Computed values

crystal & symmetry & system & method & remark & calculated energy gap [eV] & experiment \\
\hline
trigonal Ir5Pd (10-10) surface & No. 164 & 7.0-Å-thick slab & GGA-PBEsol & - & 0.0 & - \\
ZrInSn & Cmcm & (001) surface, 4.2 Å film & r2SCAN meta-GGA & - & 0.0 & - \\
tetragonal Ti2RuNiSb2 (110) surface & No. 122 & 6.3-Å-thick slab & r2SCAN meta-GGA & doubtful: the gap is so narrow that the bands may be crossed or inverted & 0.1 & - \\
rhombohedral BaSnO3 (11-20) surface & No. 148 & 11.4-Å-thick slab & HSE12 & - & 4.6 & bulk BaSnO3 (Pm-3m): band gap 3.0 eV \\
tetragonal Hf2RuSi2 & No. 127 & - & HSE12s & - & 0.0 & - \\
orthorhombic ordered Fe3Ga2Si2.5Ge1.5 & No. 38 & - & HSE06 hybrid DFT & - & 0.0 & - \\
tetragonal VPdAu & No. 107 & - & MVS & - & 0.0 & - \\
Hf2Mn3Fe & - & (10-10) slab, roughly 12 angstroms thick, using the ordered phase's crystallographic axes & GGA-PBEsol & - & 0.0 & - \\
monoclinic Al2S3 (100) surface & No. 12 & 7.4-Å-thick slab & GW (G₀W₀@r2SCAN) & - & 3.8 & bulk Al2S3 (α, P61): band gap 4.1 eV (300 K) \\
EuHg3 & - & (0001) slab, ~8 Å thick, outermost Eu replaced by Cd & HSE06 hybrid DFT & - & 0.0 & - \\
tetragonal Cr2Pd5Pt & No. 139 & - & r2SCAN-L & not the ground state & 0.0 & - \\
tetragonal Sc2Zn (100) surface & No. 139 & 4.9-Å-thick slab & HSE06 hybrid DFT & - & 0.0 & - \\
AuIn & P63/mmc & - & r2SCAN meta-GGA & - & 0.0 & AuIn (phase not stated): band gap 0 eV (a metal, no gap) \\
BeZnSe2 & - & (010) slab, approx. thickness: 8 Å, orientation: {110} (parent cubic basis), substitution: Te for outermost Se & HSE06 hybrid DFT & - & 2.1 & - \\
YScGa & - & (100) film, about 8 Å thick (on the ordered crystal's own axes), with In for the outermost Ga & HSE06 hybrid DFT & - & 0.0 & - \\
TaMoS4 & Pmma & sheet, 2 layers & HISS+SOC & - & 0.0 & - \\
monoclinic Sb2Se2S & No. 8 & - & GW (G₀W₀@HSE06) & - & 0.8 & Sb2Se2S (alloy, Pnma): band gap 1.25 eV (nanostructure, optical absorption) \\
monoclinic FeBi2F8 (110) surface & No. 12 & 11.5-Å-thick slab & r2SCAN+rVV10 & - & 1.2 & - \\
HgZn3Se4 & P3m1 & (11-20) surface, 10.1 Å film & N12 & - & 1.3 & - \\
orthorhombic BaSr2FeO5 & No. 71 & - & DFT-LDA & - & 0.0 & - \\
Ca2SCl2 & R-3m & - & rev-vdW-DF2 & - & 3.6 & - \\
Ca2YZn3 & - & (110) slab, ca. 8 Å thick & rev-vdW-DF2 & - & 0.0 & - \\
trigonal Au6GeBi2 (0001) surface & No. 164 & 17.4-Å-thick slab & HSE06 hybrid DFT & - & 0.0 & - \\
cubic Ti3In (111) surface & No. 221 & 9.5-Å-thick slab & HSE03 & - & 0.0 & - \\